DFT results

We ran DFT (r2SCAN) on Cu2CaBaSi2 (space group P-3m1) and found that its volume per atom is 22 Å³ per atom.
We ran MACE-MPA-0 (machine-learned potential) on AlCo5 (space group Cmmm) and found that its volume per atom is 11 Å³ per atom.
When BaPdBi2O6 (space group R3) is calculated with DFT (r2SCAN), the volume per atom is 17 Å³ per atom.
We ran hybrid DFT (HSE06) on pyrite-type germanium dioxide and found that its volume per atom is 9 Å³ per atom. In experiments on GeO2 (P42/mnm), the volume is 9.22 Å³/atom (diffraction).
We ran DFT (LDA) on CoW (space group Pmma) (+1.5% (001) biaxial strain) and found that its volume per atom is 13 Å³ per atom.
When In2ScYN4 (space group Pmm2) ([001] axis strained uniaxially by -3%) is calculated with DFT-PBEsol, the volume per atom is 12 Å³ per atom.
When Mg3Zn3S2Se2Te2 (space group C2) is calculated with MACE-MPA-0 (machine-learned potential), the volume per atom is 26 Å³ per atom.
When Hf3ON (space group R3m) is calculated with DFT-PBEsol, the volume per atom is 14 Å³ per atom.
We ran SCAN on WC-type TaC (space group P-6m2) and found that its volume per atom is 11 Å³ per atom. As measured, TaC (Fm-3m) has a volume of 11.04 Å³/atom (diffraction).
We ran hybrid DFT (HSE06) on Mg5S4Te (space group R3m) and found that its volume per atom is 25 Å³ per atom.
When Al7Pt (space group P2/m) is calculated with DFT (r2SCAN), the volume per atom is 15 Å³ per atom.
When Al3CuLa2 (space group Cm) is calculated with hybrid DFT (HSE06), the volume per atom is 23 Å³ per atom.
We ran r²SCAN+SOC on NbTaAu2Ag4S8 (space group P-4m2) (-1% (001) biaxial strain) and found that its volume per atom is 27 Å³ per atom.
When In5P2As3 (space group Cm) (at 6 GPa) is calculated with DFT (r2SCAN), the volume per atom is 25 Å³ per atom.
We ran hybrid DFT (HSE06) on SnNi2Hf2 (space group Cmmm) and found that its volume per atom is 17 Å³ per atom.
When ZnK2GeCl6 (space group R3) is calculated with HISS, the volume per atom is 33 Å³ per atom.
When BaTiP2O8 (space group P-3m1) is calculated with DFT-PBEsol, the volume per atom is 14 Å³ per atom.
When W3Te5Se (space group Cm) is calculated with rVV10, the volume per atom is 26 Å³ per atom.
When Rh2Ru4TiTa (space group P4/mmm) is calculated with BEEF-vdW, the volume per atom is 15 Å³ per atom.
When digallium pentatelluride (space group I4/m) is calculated with MACE-MPA-0 (machine-learned potential), the volume per atom is 33 Å³ per atom.
When TiNi (space group P2_1/m) ([100] axis strained uniaxially by +2%) is calculated with DFT (LDA), the volume per atom is 13 Å³ per atom. Experimentally, unstrained TiNi (P21/m) has a volume of 13.64 Å³/atom (diffraction).
We ran DFT (r2SCAN) on CdPb2Se3 (space group C2/m) and found that its volume per atom is 27 Å³ per atom.
We ran DFT-PBEsol on AuTa2 (space group Fmmm) and found that its volume per atom is 17 Å³ per atom.
We ran DFT-PBEsol on ZrNbTa2Ge2 (space group P4mm) and found that its volume per atom is 18 Å³ per atom.
When InVPF6 (space group P3) is calculated with DFT (r2SCAN) (remark: doubtful: two programs disagree under PBEsol), the volume per atom is 21 Å³ per atom.
When Rh2Ti (space group P6_3/mmc) is calculated with DFT (r2SCAN), the volume per atom is 14 Å³ per atom.
When MoV2B6 (space group P6/mmm) is calculated with DFT-PBEsol, the volume per atom is 8 Å³ per atom.
When Ti3ZrS8 (space group R-3m) is calculated with optB88-vdW, the volume per atom is 20 Å³ per atom.
We ran DFT (LDA) on SnAu10Ge (space group P-1) and found that its volume per atom is 17 Å³ per atom.
When Y3Mg2CaTe3Se3 (space group Cm) is calculated with MACE-MPA-0 (machine-learned potential), the volume per atom is 26 Å³ per atom.
When C2I4S2 (space group P2_1/c) is calculated with PET-MAD-S 1.6+D3(BJ) (machine-learned potential), the volume per atom is 31 Å³ per atom.
We ran DFT-PBEsol on In6N3PAs2 (space group P31m) (at 4 GPa) and found that its volume per atom is 20 Å³ per atom.